{"compound": "CuInSSe", "space_group": "I2_12_12_1, no. 24", "measured": "CuInSSe (alloy, I-42d): band gap 1.2 eV", "method": "HSE06", "calculated smallest valence-to-conduction band separation at the same k-point [eV]": 1.01}
{"compound": "tetragonal double perovskite O6Sr2WZn", "method": "HSE06", "calculated smallest valence-to-conduction band separation at the same k-point [eV]": 4.73, "calculated band gap including spin-orbit coupling [eV]": 4.51}
{"compound": "AgCuAl2Te4", "space_group": "I-4", "method": "HSE06", "calculated smallest valence-to-conduction band separation at the same k-point [eV]": 2.10, "density [g/cm3]": 5.23, "energy relative to competing phases [meV atom⁻¹]": 6}
{"compound": "La2N2S", "space_group": "C2/c, no. 15", "method": "HSE06", "calculated smallest valence-to-conduction band separation at the same k-point [eV]": 1.38, "calculated band gap including spin-orbit coupling [eV]": 1.27}